crystal & symmetry & system & measured & functional & remark & result \\
\hline
Zn$_{5}$SSe$_{4}$ & R3m, #160 & -0.5% biaxial strain in the (0001) plane & - & DFT (PBEsol) & - & unit cell dimension a 3.922 angstrom; unit-cell parameter c 48.45 angstrom; crystallographic density D$_{x}$ 5.209 g/cm^3; mean nearest-neighbour (NN) spacing 2.393 angstrom; min. S–1NN distance 2.317 angstrom; distance from sulfur to the furthest atom in its first coordination sphere 2.367 angstrom \\
MoSi2-type Au2Al & I4/mmm & - & - & PBE+D3(BJ) & - & DOS within ~0.2 eV of E$_{F}$ 0.232 states/eV per atom; ⟨v$_{F}$⟩ 11.72 10⁵ m/s \\
aluminum nitride & P6$_{3}$/mmc, #194 & - & AlN (F-43m): highest zone-centre phonon = 646 cm⁻¹ (film, infrared spectroscopic ellipsometry) & DFT (PBEsol) & without LO-TO splitting & ω$_{max}$(Γ) 785 cm^-1 \\
TaWCN & Pmn21 & - & - & DFT (PBE) & - & DOS within ~0.2 eV of E$_{F}$ 0.092 states/eV per atom \\
SnPb$_{3}$S$_{4}$ & P4/mmm, #123 & - & - & MACE-MPA-0 (machine-learned potential) & - & atomic volume 27 Å^3/atom \\
Cd$_{6}$SSe$_{3}$Te$_{2}$ & P3m1, #156 & - & - & PET-OMat-S+D3(BJ) (machine-learned potential) & - & atomic volume 30 Å^3/atom \\
SiC & P-6m2 & +2% uniaxial strain along [1-100], other dimensions held & unstrained SiC (α, hexagonal, P63mc): hole mass = 1 m_e & r²SCAN+rVV10 & doubtful & direction-averaged hole mass m$_{h}$ (harmonic mean) 0.749 m0 \\
YScInN3 & I4mm & - & - & DFT (r2SCAN) & - & direction-averaged hole mass m$_{h}$ (harmonic mean) 0.405 m0 \\
GaAl$_{3}$Cu$_{4}$O$_{8}$ & P$\bar{3}$m1, #164 & - & CuAl0.75Ga0.25O2 (alloy, R-3m): band gap = 3.17 eV (optical absorption) & DFT (PBEsol) & - & calculated E$_{gap}$ 1.5 eV \\
hcp Re & P63/mmc & at 2.5 GPa & Re (P63/mmc) at ambient pressure: volume = 14.71 Å³/atom (diffraction) & DFT (r2SCAN) & - & atomic volume 15 Å^3/atom \\
RuOsB$_{4}$ & Pmm2, #25 & +1% biaxial strain in the (001) plane & - & MACE-MPA-0 (machine-learned potential) & - & E(ε) − E(0) 3.116 meV/atom; avg. in-plane stress (+ = tension) 5.390 GPa \\
Al8NAs4Sb3 & P3m1 & - & - & PET-OMAD-S (machine-learned potential) & - & atomic volume 23 Å^3/atom \\
Sr2TiSnO6 & P4mm & +1.5% biaxial strain in the (001) plane & - & DFT (LDA) & - & E(ε) − E(0) 5.983 meV/atom; avg. in-plane stress (+ = tension) 5.328 GPa \\
CuCd4P3 & P-6m2 & at 1 GPa & - & revTPSS & - & DOS within ~0.2 eV of E$_{F}$ 0.282 states/eV per atom \\
MoTiHfS$_{6}$ & - & two-dimensional crystal, on the lattice of HfSnMoS6 & - & DFT (PBEsol) & - & DOS within ~0.2 eV of E$_{F}$ 0.454 states/eV per atom; electron spin polarization in an energy window around E$_{F}$ 95.02 %; maximum site-projected spin moment 1.342 μ_B \\
PtCr$_{2}$Se$_{2}$Te$_{4}$ & P3m1, #156 & +3% biaxial strain in the (0001) plane & - & revPBE & - & net spin moment 0.6 μB per atom \\
cubic perovskite KMnF3 & Pm-3m & spins alternating (110) planes & KMnF3 (perovskite, Pm-3m): density = 3.395 g/cm³ (pycnometry) & DFT (PBEsol) & - & crystallographic density D$_{x}$ 3.469 g/cm^3; mean nearest-neighbour (NN) spacing 2.255 angstrom \\
SiGe$_{2}$N$_{4}$ & I$\bar{4}$2d, #122 & -1.5% biaxial strain in the (001) plane, other dimensions held & - & DFT (PBEsol) & - & calculated direct gap E$_{g}$,dir 3.015 eV \\
BaPd$_{2}$SbBi & Pmm2, #25 & -2.4% biaxial strain in the (001) plane & - & SevenNet-0 (machine-learned potential) & - & E(ε) − E(0) 5.817 meV/atom; avg. in-plane stress (+ = tension) -1.457 GPa \\
CdHgSeTe & R3m, #160 & - & - & DFT (PBE) & - & atomic volume 33 Å^3/atom \\
Cu$_{3}$WTi$_{2}$ & P3m1, #156 & at 15 GPa & - & DFT (PBEsol) & - & unit cell dimension a 2.610 angstrom; unit-cell parameter c 13.09 angstrom; crystallographic density D$_{x}$ 10.11 g/cm^3; mean nearest-neighbour (NN) spacing 2.567 angstrom; average distance from the W site to its 12 nearest neighbors 2.680 angstrom \\
CuHf & Pm$\bar{3}$m, #221 & - & - & MACE-MPA-0 (machine-learned potential) & - & shear modulus (VRH average) 46.02 GPa; polycrystalline Young's modulus (Hill) 122.5 GPa; single-crystal elastic constant C11 153.8 GPa; single-crystal elastic constant C12 104.0 GPa; single-crystal elastic constant C44 69.29 GPa; isotropic Poisson ratio (VRH) 0.331 \\
TaCrSe$_{4}$ & - & two-dimensional crystal & - & optB88-vdW & - & DOS within ~0.2 eV of E$_{F}$ 0.347 states/eV per atom; electron spin polarization in an energy window around E$_{F}$ 6.40 %; maximum site-projected spin moment 2.521 μ_B \\
AlGa$_{6}$P$_{7}$ & R3m, #160 & +2% uniaxial strain along [11-20] & - & DFT (PBE) & - & atomic volume 21 Å^3/atom \\
CoNiAl2 & P4/mmm & -1.2% biaxial strain in the (110) plane & - & DFT (PBEsol) & - & DOS within ~0.2 eV of E$_{F}$ 0.612 states/eV per atom; ⟨v$_{F}$⟩ 4.086 10⁵ m/s; electron spin polarization in an energy window around E$_{F}$ 2.79 %; maximum site-projected spin moment 0.209 μ_B; E(ε) − E(0) 1.361 meV/atom; avg. in-plane stress (+ = tension) -1.226 GPa \\
B$_{2}$NP & P$\bar{6}$m2, #187 & at 1.5 GPa & - & GFN1-xTB (tight binding) & doubtful: it relaxed to a cell whose proportions differ from the given one's by over 8% & atomic volume 11 Å^3/atom \\
CoMnB$_{2}$ & Pmn2$_{1}$, #31 & +1% uniaxial strain along [100] & - & DFT (LDA) & - & DOS within ~0.2 eV of E$_{F}$ 0.603 states/eV per atom; electron spin polarization in an energy window around E$_{F}$ -37.56 %; maximum site-projected spin moment 1.484 μ_B \\
wurtzite gallium nitride & - & +1% biaxial strain in the (0001) plane & - & DFT (PBEsol) & - & E(ε) − E(0) 2.881 meV/atom; avg. in-plane stress (+ = tension) 4.137 GPa \\
Ge$_{8}$SSe$_{7}$ & Pm, #6 & - & - & LAK & - & direction-averaged hole mass m$_{h}$ (harmonic mean) 0.372 m0 \\
Ta2VN3 & P-6m2 & - & - & DFT (LDA) & doubtful & DOS within ~0.2 eV of E$_{F}$ 0.085 states/eV per atom \\
Hf$_{2}$BiKO$_{6}$ & Amm2, #38 & +0.8% biaxial strain in the (001) plane & - & DFT (PBE) & - & atomic volume 15 Å^3/atom \\
Al$_{8}$CuAg$_{6}$Pt & Pmmm, #47 & on the lattice of PtNi6CuAl8 & - & DFT (LDA) & - & mean nearest-neighbour (NN) spacing 2.464 angstrom; average distance from the Ag site to its 8 nearest neighbors 2.515 angstrom \\